Si (Ia-3): calculated and measured properties

Bulk modulus: calculated: PET-OMat-S (machine-learned potential) 82.42 GPa; LDA 92.32 GPa; PET-MAD-S 1.6 (machine-learned potential) 85.68 GPa; RPBE 79.85 GPa; WC 90.93 GPa; spline MEAM (force field) 164.7 GPa; Tersoff (force field) 95.72 GPa; PBE 84.13 GPa; PBEsol 91.77 GPa; PW91 83.17 GPa; SCC-DFTB (tight binding) 100.6 GPa; GFN1-xTB (tight binding) 71.17 GPa; MACE-MPA-0 (machine-learned potential) 66.88 GPa; r2SCAN 92 GPa | expt.: 117 GPa (Si-III (bc8), pressure derivative fixed at 5, compression)
Band gap: calculated: PBE0 0.00 eV; r2SCAN 0.00 eV; HSE06 0.00 eV; GFN1-xTB (tight binding) 0.00 eV; LDA (VWN) 0.00 eV; LDA 0.00 eV; B3LYP 0.00 eV; GAM 0.00 eV; SG4 0.00 eV; vdW-DF-C09 0.00 eV; PBE 0.00 eV; PBE+rVV10L 0.00 eV; PBEsol 0.00 eV; SCAN 0.00 eV | expt.: 0.03 eV (far-infrared transmission)
Volume: calculated: LDA 17.74 Å³/atom; Stillinger-Weber (force field) 17.9 Å³/atom; EDIP (force field) 18.71 Å³/atom; PBEsol 18.01 Å³/atom; MS1 18.27 Å³/atom; RPBE 18.85 Å³/atom; HSE12s 18.04 Å³/atom; r2SCAN 18.33 Å³/atom; vdW-DF-C09 18.56 Å³/atom; modified Tersoff (force field) 18.11 Å³/atom; HSE06 18.1 Å³/atom; PET-MAD-S 1.6 (machine-learned potential) 18.36 Å³/atom; MACE-MPA-0 (machine-learned potential) 18.41 Å³/atom; GFN1-xTB (tight binding) 20.17 Å³/atom | expt.: 18.26 Å³/atom (diffraction)
Lattice thermal conductivity at 300 K: calculated: r2SCAN 36.23 W/(m K); PET-MAD-S 1.6 (machine-learned potential) 37.24 W/(m K); PET-OMat-S (machine-learned potential) 27.34 W/(m K); PBEsol 14.49 W/(m K) | expt.: 20 W/(m K) (thermal conductivity, polycrystal, 300 K, measured total)